Computed values

hexagonal MoNbS<sub>4</sub> (P-6m2), at 0.5 GPa by PBE+D3(BJ) -> atomic volume 18 Å^3/atom
rutile SnO<sub>2</sub> (P4<sub>2</sub>/mnm) by GGA-PBEsol -> atomic volume 12 Å^3/atom [observed: volume 11.91 Å³/atom (diffraction)]
tetragonal Al<sub>4</sub>W (I4/m), (100) biaxial strain, ε = +2.4% by SevenNet-0 (machine-learned potential) -> atomic volume 15 Å^3/atom
fcc Sn, +1.2% uniaxial strain parallel to [111] by GGA-PBEsol (remark: doubtful: the k-mesh, or the interpolation on it, may be too coarse) -> atomic volume 26 Å^3/atom [observed: unstrained Sn (I41/amd): volume 27.06 Å³/atom (298 K, diffraction)]
trigonal SiC (P3m1), (10-10) biaxial strain, ε = -3% by PET-OMAD-S (machine-learned potential) -> atomic volume 10 Å^3/atom [observed: unstrained SiC (R3m): volume 10.35 Å³/atom (diffraction)]
tetragonal InSc<sub>2</sub>YN<sub>4</sub> (I4/mmm), -2.4% uniaxial strain parallel to [110] by LDA -> atomic volume 12 Å^3/atom
B2 RuSc (Pm-3m) by rVV10 -> atomic volume 17 Å^3/atom [observed: volume 16.43 Å³/atom (diffraction)]
rhombohedral SbBiSeTe<sub>2</sub> (R3m) by r2SCAN+D4 -> atomic volume 32 Å^3/atom